Simulation summary

Cu3Te2Se [Pmm2] / r2SCAN+rVV10 / intermediate-to-maximum principal plasma frequency ratio 0.82
FeNiGe [P63/mmc] / r2SCAN meta-GGA / largest atom-resolved magnetic moment 2.79 Bohr magnetons / saturation magnetisation μ_0M_s 0.00 T / Fermi-level spin polarization magnitude 0.0 % / energy of the lowest non-ferromagnetic order relative to the ferromagnetic state -51 meV per magnetic atom
C15 Fe2Zr / r2SCAN meta-GGA / net spin moment 1.19 μB per atom [observed: net moment 1.05 μB/atom (at 4.2 K)]
orthorhombic Br2HK [Pnma] / r2SCAN+rVV10 / mean atomic volume 28.0 Å3/atom